[HSE06@PBE] Al2LaO6Y (R32, no. 155), -0.5% [0001] uniaxial strain: calculated minimum vertical band gap = 6.739 eV
[PW91] Cd3MgS2Se2 (Cm, no. 8), (001) biaxial strain, ε = -3%: calculated minimum vertical band gap = 1.020 eV
[r²SCAN] TlBiS2 (R-3m): calculated minimum vertical band gap = 0.727 eV [measured: band gap 0.4 eV]
[r²SCAN] AgCu3O2 (Cmce, no. 64), (001) biaxial strain, ε = +1%: calculated minimum vertical band gap = 0.732 eV
[HSE06@PBE] Sn2SSe3 (P-3m1), +1% uniaxial strain along [1-100]: calculated minimum vertical band gap = 1.469 eV
[HSE06@PBE] O6PtSeSr2 (I4/m, no. 87): calculated minimum vertical band gap = 0.886 eV
[GW (G₀W₀@PBE)] zinc-blende aluminium arsenide (F-43m, no. 216): calculated minimum vertical band gap = 2.465 eV [measured: smallest direct gap 3.13 eV]
[HSE06+D3(BJ)] lime (CaO), at a pressure of 0.5 GPa: calculated minimum vertical band gap = 5.772 eV [measured: CaO (NaCl type, Fm-3m) at ambient pressure: smallest direct gap 6.88 eV (single crystal, 2 K, direct gap at X point)]
[RPBE] Cl8SbTa (Cmmm, no. 65), at a pressure of 0.5 GPa: calculated minimum vertical band gap = 1.190 eV
[HSE06@PBE] tetragonal bismuth(III) oxychloride (P4/nmm, no. 129), at a pressure of 6 GPa: calculated minimum vertical band gap = 4.107 eV [measured: BiOCl (P4/nmm) at ambient pressure: smallest direct gap 3.5 eV (298 K, optical absorption)]
[HSE06@PBE] Al5GaIn2N8 (P3m1, no. 156), (0001) biaxial strain, ε = -0.8%: calculated minimum vertical band gap = 1.966 eV
[LAK] NbO5Ta (P2/m, no. 10): calculated minimum vertical band gap = 2.369 eV
[HSE06@PBE] ZnO (P42/mnm), -1% uniaxial strain along [001]: calculated minimum vertical band gap = 2.466 eV [measured: unstrained ZnO (adamantine, P63mc): band gap 3.3 eV (300 K)]
[GLLB-SC] AlGa3N4 (Cm, no. 8), +1.2% [001] uniaxial strain: calculated minimum vertical band gap = 3.832 eV [measured: AlGa3N4 (alloy, P63mc): band gap 3.95 eV (film, 106 nm, 300 K, spectroscopic ellipsometry)]
[GW (G₀W₀@PBE)] AlIn3N4 (Cmmm, no. 65): calculated minimum vertical band gap = 0.831 eV
[GGA-PBE] GeN2OSi (Cm, no. 8), (001) biaxial strain, ε = +1.5%: calculated minimum vertical band gap = 3.647 eV
[HSE06] AlAs2Ga2Sb (I-4m2, no. 119): calculated minimum vertical band gap = 0.911 eV
[WC] AlGa2N3 (P3m1, no. 156), P3m1 site ordering, fraction of unlike pairs = 17%: calculated minimum vertical band gap = 2.435 eV [measured: AlGa2N3 (alloy, P63mc): band gap 4.09 eV (film, photoluminescence peak)]
[PBEsol+U] hafnium titanate (Cm, no. 8): calculated minimum vertical band gap = 3.602 eV
[r²SCAN] tetragonal silicon(IV) sulfide (I-42d, no. 122), (001) biaxial strain, ε = +1.5%: calculated minimum vertical band gap = 3.783 eV
[HSE06@PBE] petedunnite (CaO6Si2Zn): calculated minimum vertical band gap = 6.386 eV
[PBE0] alpha-germanium(II) telluride: calculated minimum vertical band gap = 1.634 eV
[HSE06] CdZnS2 (P-4m2), -4.5% biaxial strain in the (001) plane: calculated minimum vertical band gap = 2.071 eV
[SCAN] Mo3Se2Te6W (P3m1, no. 156): calculated minimum vertical band gap = 0.746 eV